PBEsol predicts that MnP-type PtGe in Pnma has a lattice parameter along the a axis of 5.739 Å, a unit-cell edge length b of 3.715 Å, a length of lattice vector c of 6.065 Å, a density of 13.75 g/cm^3, an average distance from each atom to its closest neighbor of 2.486 Å and a minimum distance from Pt to any other atom of 2.486 Å. Experimentally, it has a = 5.732, b = 3.701, c = 6.088 Å (diffraction, on the paper's own axes).
PBEsol gives yttrium monoaluminate in I4/mcm, #140 a lattice parameter along the a axis of 5.188 Å, a length of lattice vector c of 7.421 Å, a density of 5.449 g/cm^3 and an average distance from each atom to its closest neighbor of 1.961 Å. As measured, YAlO3 (orthorhombic perovskite, Pnma) has a density of 5.35 g/cm³.
PBEsol predicts that CdO₂Zn in P4̄m2, #115 has a lattice parameter along the a axis of 3.366 Å, a length of lattice vector c of 4.906 Å, a density of 6.268 g/cm^3, an average distance from each atom to its closest neighbor of 2.036 Å, a distance from cadmium to the closest atom in its first coordination shell of 2.189 Å and a longest Cd–X distance (X = first-shell neighbor) of 2.189 Å.
rVV10 predicts that hexagonal GST225 (-0.8% biaxial strain in the (0001) plane) has a lattice parameter along the a axis of 4.314 Å, a length of lattice vector c of 17.52 Å, a density of 6.039 g/cm^3, an average distance from each atom to its closest neighbor of 3.033 Å, a distance from tellurium to the closest atom in its first coordination shell of 3.024 Å and a longest Te–X distance (X = first-shell neighbor) of 3.244 Å. In experiments on unstrained Ge2Sb2Te5 (trigonal, P-3m1), a = 4.226, c = 17.281 Å (single crystal) and the density is 6.441 g/cm³ (X-ray density).
PBEsol gives B₂GaN₄Sc in P4̄2m, #111 (-0.8% uniaxial strain along [110]) a lattice parameter along the a axis of 3.984 Å, a length of lattice vector c of 4.468 Å, a density of 4.502 g/cm^3, an average distance from each atom to its closest neighbor of 1.724 Å, a distance from nitrogen to the closest atom in its first coordination shell of 1.636 Å and a longest N–X distance (X = first-shell neighbor) of 1.648 Å.
r2SCAN predicts that LaO₇ScSi₂ in C2, #5 (+2.4% biaxial strain in the (010) plane) has a lattice parameter along the a axis of 7.108 Å, a unit-cell edge length b of 8.591 Å, a length of lattice vector c of 4.788 Å, a density of 4.064 g/cm^3, an average distance from each atom to its closest neighbor of 1.745 Å and a distance from oxygen to the closest atom in its first coordination shell of 1.623 Å.
rev-vdW-DF2 predicts that CrNiAs2Se6 in C2 (at 4 GPa) has a lattice parameter along the a axis of 6.390 Å, a unit-cell edge length b of 11.03 Å, a length of lattice vector c of 6.071 Å, a density of 6.036 g/cm^3, an average distance from each atom to its closest neighbor of 2.431 Å and a distance from nickel to the closest atom in its first coordination shell of 2.389 Å.
PBEsol predicts that C₂MnNb₄S₄ in P2/m, #10 (+1% uniaxial strain along [100]) has a lattice parameter along the a axis of 5.703 Å, a unit-cell edge length b of 3.253 Å, a length of lattice vector c of 8.481 Å, a density of 6.267 g/cm^3, an average distance from each atom to its closest neighbor of 2.242 Å and a distance from carbon to the closest atom in its first coordination shell of 2.186 Å.
r2SCAN+D3(BJ) gives bismuth(III) bromide in P6₃22, #182 a lattice parameter along the a axis of 6.929 Å, a length of lattice vector c of 6.455 Å, a density of 5.551 g/cm^3, an average distance from each atom to its closest neighbor of 2.870 Å, a distance from bismuth to the closest atom in its first coordination shell of 2.870 Å and a longest Bi–X distance (X = first-shell neighbor) of 2.870 Å. As measured, BiBr3 (P21/c) has a density of 5720 kg/m³, or 5.72 g/cm³ (298 K).
PBE predicts that tetragonal lead titanium oxide in P4mm, #99 (-2.25% uniaxial strain along [001]) has a lattice parameter along the a axis of 3.858 Å, a length of lattice vector c of 4.653 Å, a density of 7.265 g/cm^3, an average distance from each atom to its closest neighbor of 1.995 Å, a distance from titanium to the closest atom in its first coordination shell of 1.749 Å and a longest Ti–X distance (X = first-shell neighbor) of 1.749 Å. Experiment gives unstrained PbTiO3 (P4mm) a density of 7.9 g/cm³ (single crystal). Experiment gives unstrained PbTiO3 (tetragonal perovskite, P4mm) a = 3.904, c = 4.152 Å (300 K).
PBE+U predicts that F₈Li₃Na₂Ni in C2/m, #12 has a lattice parameter along the a axis of 10.63 Å, a unit-cell edge length b of 6.136 Å, a length of lattice vector c of 6.300 Å and a conventional unit cell angle β of 123.9 deg.
PBE gives lead hafnium oxide in R3m, #160 (+1% biaxial strain in the (0001) plane) a lattice parameter along the a axis of 5.938 Å, a length of lattice vector c of 7.261 Å, a density of 9.745 g/cm^3, an average distance from each atom to its closest neighbor of 2.133 Å, a distance from oxygen to the closest atom in its first coordination shell of 2.047 Å and a longest O–X distance (X = first-shell neighbor) of 2.171 Å.
PBEsol gives N₂TiZr in P4/mmm, #123 a lattice parameter along the a axis of 3.120 Å, a length of lattice vector c of 4.400 Å, a density of 6.479 g/cm^3 and an average distance from each atom to its closest neighbor of 2.200 Å.
PBE gives ZrSn2 in Fddd a lattice parameter along the a axis of 5.722 Å, a unit-cell edge length b of 9.688 Å, a length of lattice vector c of 10.02 Å, a density of 7.862 g/cm^3 and an average distance from each atom to its closest neighbor of 2.987 Å. Experimentally, it has a = 5.643, b = 9.574, c = 9.927 Å (C54 (TiSi2 type), powder XRD, on the paper's own axes).
PBE predicts that Bi₂OSi₂ in I4/mmm, #139 has a lattice parameter along the a axis of 5.363 Å, a length of lattice vector c of 10.67 Å, a density of 5.303 g/cm^3, an average distance from each atom to its closest neighbor of 2.136 Å, a distance from oxygen to the closest atom in its first coordination shell of 1.648 Å and a longest O–X distance (X = first-shell neighbor) of 1.648 Å.
PBEsol gives westerveldite (iron monoarsenide) (-1.5% biaxial strain in the (100) plane) a lattice parameter along the a axis of 5.450 Å, a unit-cell edge length b of 3.171 Å, a length of lattice vector c of 5.871 Å, a density of 8.561 g/cm^3, an average distance from each atom to its closest neighbor of 2.299 Å and a distance from arsenic to the closest atom in its first coordination shell of 2.299 Å. Measurements on FeAs (oP8, Pnma) find a = 6.03 Å (on the paper's own axes). Measurements on unstrained FeAs (Pnma) find a density of 7.83 g/cm³.
PBE+U predicts that Gd2NdRhGa10 in Pmmm has a lattice parameter along the a axis of 4.240 Å, a unit-cell edge length b of 4.294 Å and a length of lattice vector c of 15.58 Å.
PBE gives Al₄CoY in Cmcm, #63 a lattice parameter along the a axis of 4.065 Å, a unit-cell edge length b of 15.54 Å and a length of lattice vector c of 6.555 Å.
r2SCAN gives cubic CsGeBr3 in Pm-3m a lattice parameter along the a axis of 5.556 Å, a density of 4.311 g/cm^3 and an average distance from each atom to its closest neighbor of 3.008 Å.
PBE predicts that AsIn₃Sb₂ in I4̄m2, #119 has a lattice parameter along the a axis of 4.585 Å, a length of lattice vector c of 19.43 Å, a density of 5.388 g/cm^3 and an average distance from each atom to its closest neighbor of 2.788 Å.
PBE gives Ni₅SbTb in R3̄m, #166 a lattice parameter along the a axis of 4.882 Å and a length of lattice vector c of 29.08 Å.
PBE gives As₄Co₂Y₉ in P4/mbm, #127 a lattice parameter along the a axis of 13.22 Å and a length of lattice vector c of 4.019 Å.
PBEsol gives TlInBi2 in P4/mmm a lattice parameter along the a axis of 4.082 Å, a length of lattice vector c of 7.022 Å, a density of 10.46 g/cm^3 and an average distance from each atom to its closest neighbor of 3.285 Å.
PBEsol gives cadmium germanium nitride in P3m1, #156 a lattice parameter along the a axis of 3.279 Å, a length of lattice vector c of 5.776 Å, a density of 6.577 g/cm^3, an average distance from each atom to its closest neighbor of 1.924 Å, a distance from cadmium to the closest atom in its first coordination shell of 2.163 Å and a longest Cd–X distance (X = first-shell neighbor) of 2.262 Å.